C10H14Cd2Cl4CuN4O8 (P-1): calculated and measured properties

Volume. Calculations give 12.28 Å³/atom with PBEsol, 13.2 Å³/atom with PET-OMat-S (machine-learned potential), 11.87 Å³/atom with r2SCAN+rVV10, 13.09 Å³/atom with HSE06, 12.07 Å³/atom with PBEsol+U, 13.38 Å³/atom with BEEF-vdW and 12.47 Å³/atom with r2SCAN. Experiment gives 12.39 Å³/atom (190 K, diffraction).